Calculated properties

With PBEsol, we obtain for TiNiCuSi₂ in I4̄m2, #119 an enthalpy of formation of -0.6 eV atom⁻¹.

Calculations on Sc₂O₂Se in P3̄m1, #164 (ε_[0001] = -2%, uniaxial) with SevenNet-l3i5 (machine-learned potential) yield a mean atomic volume of 15 Å3/atom.

Calculations on SrLaKSSe₂ in Cmcm, #63 with SOGGA yield a computed Eg of 2.1 eV.

With PET-OMat-S+D3(BJ) (machine-learned potential), we obtain for YScIn₂N₄ in Pmm2, #25 (remark: without LO-TO splitting) a highest-frequency Γ mode without LO–TO splitting of 573 1/cm.

With HSE06, we obtain for Nb₂TiMo in F4̄3m, #216 a computed Eg of 0.0 eV.

Calculations on In3Ga5P8 in P3m1 with PBEsol yield a mean atomic volume of 22 Å3/atom.

Calculations on Na₂TlBiIBr₅ in P1, #1 with r²SCAN+D4 yield a computed Eg of 3.0 eV.

With PET-OMat-S (machine-learned potential), we obtain for Mg2Zn2S3Te in Cmmm a mean atomic volume of 19 Å3/atom.

Calculations on KAlSnO₄ in I4̄, #82 with SOGGA11 (remark: without LO-TO splitting) yield a highest-frequency Γ mode without LO–TO splitting of 826 1/cm.

Calculations on Sc6Ga2O in Fm-3m with PBEsol (remark: doubtful: the average over energy may be far from the value at the Fermi level itself, and can even change the other way) yield a near-Fermi-level density of states (DOS, window half-width ≈ 0.2 eV) of 0.987 states/eV per atom.

With DD-RSH-CAM, we obtain for LiSb₃O₄I₂ in Amm2, #38 a computed minimum direct band gap of 2.939 eV.

Calculations on ordered Ga₀.₂₅Sc₀.₇₅N in R3̄m, #166 with PBEsol yield an enthalpy of formation of -1.6 eV atom⁻¹.

Calculations on ordered Cd₀.₅Zn₀.₅S₀.₇₅Se₀.₂₅ in Amm2, #38 with PET-MAD-S 1.6 (machine-learned potential) yield an enthalpy of formation of -0.9 eV atom⁻¹.

Calculations on Ti3RuNiCu in P4mm with r2SCAN yield an a of 3.059 Å, a c-axis length of 8.984 Å, a ρ of 7.246 g/cm^3, an average nearest-neighbor distance ⟨dNN⟩ of 2.622 Å and a mean separation ⟨d⟩ between nickel and its 8 closest neighbors of 2.606 Å.

Calculations on Li₂SiF₆ in P3̄1m, #162 (lattice fixed to that of Li₂TiF₆) with M05-2X yield a computed minimum direct band gap of 14.70 eV.

Calculations on LiCaScF6 in P3 with MVS (remark: doubtful) yield an average electron effective mass of 4.46 mₑ.

With PET-OMAD-S (machine-learned potential), we obtain for Al₇As₂Sb₅ in R3m, #160 (+2% [112̄0] uniaxial strain, lateral dimensions fixed) a ΔE vs. the undeformed cell of 3.272 meV/atom and a longitudinal stress in uniaxial tension (+) or compression (−) of 1.887 GPa.

Calculations on TiMoN₂ in Amm2, #38 (lattice fixed to that of WMoN₂) with optB86b-vdW yield a near-Fermi-level density of states (DOS, window half-width ≈ 0.2 eV) of 0.224 states/eV per atom.

With MACE-MPA-0 (machine-learned potential), we obtain for K₂YO₆Cl in Fm3̄m, #225 a lowest q = 0 optical phonon frequency ν_opt (minus sign if imaginary) of -243.8 1/cm.

With PBEsol, we obtain for ordered LiCdP₀.₅As₀.₅ in R3m, #160 (remark: doubtful: the gap is so narrow that the bands may be inverted) an average electron effective mass of 0.03 mₑ.

Calculations on Ga2AlB2Sb5 in Cm with r²SCAN+D3(BJ) yield an average electron effective mass of 0.30 mₑ.

Calculations on ordered SnSe₀.₅Te₀.₅ in R3̄m, #166 with N12 yield a mean atomic volume of 29 Å3/atom.

With rVV10, we obtain for ordered SnS₀.₅Se₁.₅ in Pmn2₁, #31 a mean atomic volume of 26 Å3/atom.

With PET-OMat-S (machine-learned potential), we obtain for ZnCdInPN4 in Pc a mean atomic volume of 13 Å3/atom.

With vdW-DF, we obtain for alpha-Mg₂C₃ ((001) in-plane biaxial strain of -3.6%, no out-of-plane cell relaxation) a computed Eg of 1.9 eV.

Calculations on In3GaSe3S in R3m (at 3 GPa) with r²SCAN+D3(BJ) (remark: without LO-TO splitting) yield a highest-frequency Γ mode without LO–TO splitting of 293 1/cm.

Calculations on TiW₂C₂ in Immm, #71 with r²SCAN+D3(BJ) yield an enthalpy of formation of -0.4 eV atom⁻¹.

Calculations on GeSi3O8 in C2/m with HSE06 yield a computed Eg of 6.1 eV.

Calculations on LuRu2P2 in I4/mmm with r2SCAN yield a lowest q = 0 optical phonon frequency ν_opt (minus sign if imaginary) of 92.45 1/cm.

With SOGGA, we obtain for BaYSb in P4/nmm, #129 a near-Fermi-level density of states (DOS, window half-width ≈ 0.2 eV) of 1.505 states/eV per atom.

Calculations on CdAg in I41/amd with r2SCAN yield a mean atomic volume of 19 Å3/atom. In experiments on CdAg (Pm-3m), the volume is 18.46 Å³/atom (diffraction).

With HSE06, we obtain for Ga2Al2As3Sb in Fmm2 a mean atomic volume of 24 Å3/atom.